DFT results

YScSi₂O₇ (C2), strained +3.6% in shear between [010] and [100] | PBEsol | calculated energy band gap 4.8 eV
Y₃LuO₆ (R3), biaxially strained by +3.6% in the (0001) plane, cell otherwise fixed | HSE06@PBE | calculated energy band gap 5.6 eV
byströmite (MgSb₂O₆) | PBE0@PBE | calculated energy band gap 3.5 eV [measured: optical gap = 4.05 eV (the middle of three measurements from 3.86 to 4.3 eV, at an unstated temperature)]
rock-salt TiN (Fm-3m), +0.75% biaxial strain in the (001) plane | r2SCAN | calculated energy band gap 0.0 eV [measured: unstrained TiN (rock-salt (B1), Fm-3m): band gap = 0 eV (a metal, no gap)]
ZrSnS2Se2, sheet, +0.5% biaxial strain in its plane | r2SCAN | calculated energy band gap 0.4 eV
β-GaS (P6₃/mmc) | PBEsol+D3(BJ) | calculated energy band gap 1.3 eV [measured: band gap = 2.5 eV]
In3PAs2 (P3m1), +3% biaxial strain in the (0001) plane, other dimensions held | RPBE (remark: doubtful: the gap is so narrow that the bands may be crossed or inverted) | calculated energy band gap 0.0 eV [measured: unstrained In3PAs2 (alloy, F-43m): band gap = 0.7 eV (0 K, transmission edge and photoluminescence)]
Au4InBi (R3), -1.5% uniaxial strain along [0001] | LDA | calculated energy band gap 0.0 eV
rutile SnO₂, -1% strain applied along the [001] axis | GLLB-SC | calculated energy band gap 3.1 eV [measured: unstrained SnO2 (tetragonal, P42/mnm): band gap = 3.6 eV]
Al₃BN₄ (Pm) | mBJ | calculated energy band gap 5.3 eV
RbInZr2O6 (I-42m), at 4 GPa | revPBE | calculated energy band gap 1.6 eV
MgTiO₃ (R3m) | HSE06 | calculated energy band gap 3.7 eV [measured: MgTiO3 (R-3): band gap = 3.7 eV (298 K)]
GaInNAs (R3m) | PBE+rVV10L | calculated energy band gap 0.0 eV
Mo2GaC MAX phase (P63/mmc), -1.2% biaxial strain in the (0001) plane | r2SCAN | calculated energy band gap 0.0 eV [measured: unstrained Mo2GaC (P63/mmc): band gap = 0 eV (a metal, no gap)]
BiNbSe₄ (P6̄m2) | r2SCAN | calculated energy band gap 0.0 eV
NaBiF₆ (R3̄) | LDA (remark: doubtful: it relaxed to a cell whose proportions differ from the given one's by over 8%) | calculated energy band gap 2.3 eV
Ge₂N₂O (Cmc2₁), -1% strain applied along the [001] axis | PBE0@PBE | calculated energy band gap 5.1 eV
NaTaO₂S (P4/mmm) | WC | calculated energy band gap 1.3 eV
V3PdCu3Mg (P4mm), +2.4% biaxial strain in the (001) plane | r2SCAN | calculated energy band gap 0.0 eV
cubic V₃Si, -2% isotropic strain within the (001) plane | r2SCAN | calculated energy band gap 0.0 eV [measured: unstrained V3Si (Pm-3n): band gap = 0 eV (a metal, no gap)]
SnGeSTe (R3m), biaxially strained by -3.6% in the (0001) plane, cell otherwise fixed | LDA+SOC | calculated energy band gap 0.0 eV
rhombohedral KNbO3 (R3m), +2% uniaxial strain along [0001] | PBE | calculated energy band gap 2.6 eV
Na₂TaNbO₆ (P4/mmm), -1.5% isotropic strain within the (001) plane | PBE | calculated energy band gap 1.7 eV
BaCaSi4 (P-3m1) | r2SCAN+rVV10 | calculated energy band gap 0.0 eV